DFT results

Formula  Symmetry  System  experimental value  Method  Result
rhombohedral Bi2GeS4  R-3m, No. 166  -  -  DFT (r2SCAN)  energy of the lowest opposite-spin conduction state above the conduction band minimum 0.00 eV; CB to CB+1 separation ΔE at the CBM k-point 0.97 eV; minimum splitting between the top two valence bands near the VBM 0.69 eV; hole effective mass in the lightest direction 0.37 mₑ; maximum eigenvalue of the hole effective-mass tensor 0.48 mₑ; abs(E_v↑ − E_v↓) 0.00 eV
hexagonal Al3Hf3C5  P63/mmc, No. 194  isolated Se solute atom  -  DFT (r2SCAN)  ΔH_sol(Se on C site) 0.85 eV; heat of solution of selenium on the carbon sublattice at the solubility limit 2.50 eV; ΔV per Se-for-C substitution 14.9 Å³
cubic yttrium hexaboride  Pm-3m, No. 221  partner: Ag(111), face: (1 1 1)  -  DFT (r2SCAN)  work of adhesion at the interface with Ag(111) calculated with the r2SCAN functional 1.33 J/m²; W_ad/W_coh with Ag(111) (r2SCAN) 0.73; interfacial energy with Ag(111) (r2SCAN) 1.00 J/m²
Nb8Re  I4/mmm  -  -  DFT (r2SCAN)  ρ_calc 9.76 g/cm3; ΔE vs. competing phases 11 meV atom⁻¹; E_coh per atom 6.65 eV per atom; N(E_F) 1.14 per eV per atom
tetragonal Hf3GeO8  I-42m, No. 121  -  -  DFT (r2SCAN)  Wulff shape elongation 1; flatness of the Wulff construction 1.14; average surface energy of the equilibrium crystal shape 1.56 J/m²; formation energy of a 5 nm nanoparticle -3.169 eV per atom; particle sphericity from the Wulff construction 0.95; area fraction of {001} facets in the Wulff shape 13 %
rhombohedral CdRb4P2  R-3m, No. 166  (11-20) face, atoms: as cut  -  r²SCAN+rVV10  E_vac − E_VBM (semilocal DFT) 3.28 eV; semilocal EA 2.35 eV
orthorhombic IrHfTe4  Pmn21, No. 31  -  -  r²SCAN+D4  theoretical electronic band gap 0.0 eV
epsilon-SnCu3  Pmmn, No. 59  -  volume 14.05 Å³/atom (diffraction)  DFT (PBEsol)  cell volume per atom 14 A^3/atom